DFT results

With r2SCAN, we obtain for CuInSn (space group F-43m) (+1% uniaxial strain along [100]) a density of 7.686 g/cm³, a mean distance to the nearest neighbour of 2.743 Å, a shortest distance from Cu to its first shell of neighbours of 2.743 Å and a longest distance from Cu to its first shell of neighbours of 2.762 Å.
With LDA, we obtain for Zr2Zn3Al3 (space group Pmmm, No. 47) (remark: doubtful: it includes the strain energy of another functional's geometry) a formation energy of -0.5 eV/atom.
With PBEsol, we obtain for pyrite-type SnO2 (space group Pa-3) a volume of 11 Å³/atom. In the lab, SnO2 (P42/mnm) shows a volume of 11.97 Å³/atom (diffraction).
With PET-OMat-S (machine-learned potential), we obtain for Ti2Rh2CoCuAl2 (space group P-4m2, No. 115) a bulk modulus of 165 GPa.
With r2SCAN+D3(BJ), we obtain for CuBiSeTe (space group R-3m, No. 166) a hole mass (harmonic mean over directions) of 0.388 m_e.
Calculations on PrMo2Si2C (space group P4/mmm) with PBEsol+DMFT (remark: 4f levels left out) yield a theoretical band gap of 0.0 eV.
With LDA, we obtain for FeCN2 (space group P-6m2) a magnetic moment of 0.0 μB/atom.
With r2SCAN, we obtain for BaVCl6 (space group R-3, No. 148) (↑↑↓ spin order) a magnetic moment of 0.0 μB/atom.
Calculations on Ir2PtNi (space group I-4m2, No. 119) with MS-PBEl (remark: doubtful: it includes the strain energy of another functional's geometry) yield a formation energy of 0.0 eV/atom.
Calculations on TaCr5 (space group Cmmm, No. 65) with PBEsol yield a density of states within about 0.2 eV of the Fermi level of 0.606 states/eV per atom.
With PBEsol, we obtain for SrIr2Si2 (space group I4/mmm, No. 139) (+1.5% uniaxial deformation along [100]) a theoretical band gap of 0.0 eV.
Calculations on Ir7Sn (space group Fm-3m) with PBEsol yield a density of states within about 0.2 eV of the Fermi level of 0.801 states/eV per atom, a shear modulus (Hill average) of 181.8 GPa, a Young's modulus (Hill average) of 462.7 GPa, an elastic constant C11 of 533.9 GPa, an elastic constant C12 of 242.1 GPa and an elastic constant C44 of 210.5 GPa.
Calculations on HfZrN2 (space group C2/m, No. 12) (biaxially strained by -1% in the (001) plane) with r2SCAN yield a lattice constant a of 13.88 Å, a lattice constant b of 3.180 Å, a lattice constant c of 6.490 Å, a density of 10.62 g/cm³, a mean distance to the nearest neighbour of 2.230 Å and a shortest distance from N to its first shell of neighbours of 2.206 Å.
With SOGGA, we obtain for γ-TiCu (space group P4/nmm, No. 129) (under +0.75% shear between [110] and [001]) a theoretical band gap of 0.0 eV.
Calculations on FePO4 (space group I4_1/a, No. 88) (at 6 GPa) with HSE06 yield a largest spin moment on one atom of 4.226 μB. In the lab, FePO4 (Pnma) shows an ordered moment of 4.15 μB (for Fe, at 2 K, by neutron diffraction, on a powder).
Calculations on Cs2ScAgF6 (space group Fm-3m, No. 225) with PBEsol yield an electron effective mass of 0.56 m_e.
With PBEsol, we obtain for K3MoSe4 (space group I-43m, No. 217) (same cell size and shape as K3MoS4) a density of states within about 0.2 eV of the Fermi level of 0.540 states/eV per atom, a spin polarisation near the Fermi level of 48.39 % and a largest spin moment on one atom of 0.508 μB.
Calculations on tetragonal CHN (at 2 GPa) with HSE06+D3 yield an electron effective mass of 0.89 m_e.
Calculations on Cs4RbLiO2Se (space group P4/mmm, No. 123) with PBEsol yield a volume of 34 Å³/atom.
Calculations on ScAl6BN8 (space group P3m1, No. 156) with PBEsol yield a hole mass (harmonic mean over directions) of 0.987 m_e.
With r2SCAN+rVV10, we obtain for Zr4Se5S3 (space group Pm, No. 6) a formation energy of -1.7 eV/atom.
Calculations on Co2NiAl4 (space group R-3m, No. 166) with r2SCAN yield a bulk modulus of 159 GPa.
Calculations on Mg2Zn3Te5 (space group Imm2) with HSE06 yield a theoretical smallest direct gap of 2.489 eV.
With r2SCAN+rVV10, we obtain for VSn2PtSe8 (space group P-3m1) a formation energy of -0.5 eV/atom.
With PBEsol, we obtain for Nb4AlC2 (space group R-3m) a volume of 14 Å³/atom.
Calculations on MgZnMo2P4 (space group P-3m1, No. 164) with PBEsol yield a formation energy of -0.5 eV/atom.
Calculations on C7H9NO2Se (space group P1, No. 1) with HISS yield a theoretical band gap of 5.5 eV.
Calculations on PdPtSi2 (space group Pmc2_1, No. 26) with HSE06 yield a density of states within about 0.2 eV of the Fermi level of 0.225 states/eV per atom, a shear modulus (Hill average) of 74.50 GPa, a Young's modulus (Hill average) of 196.5 GPa, a Poisson's ratio (Hill average) of 0.319, a longitudinal speed of sound in a polycrystal of 5.282 km/s and a transverse speed of sound in a polycrystal of 2.723 km/s.
Calculations on Ni3ZnO7 (space group R-3) with r2SCAN yield a formation energy of -1.0 eV/atom.
With HSE06, we obtain for In5AlSb6 (space group Pm, No. 6) a theoretical smallest direct gap of 0.571 eV.
Calculations on Al2NP (space group R3m, No. 160) with TM yield a formation energy of -0.6 eV/atom.
Calculations on BiO2 (space group C2/c, No. 15) (biaxially strained by +3% in the (001) plane, cell otherwise fixed) with r2SCAN yield an energy relative to the unstrained cell of 15.43 meV/atom and a mean in-plane stress, positive in tension of 5.716 GPa.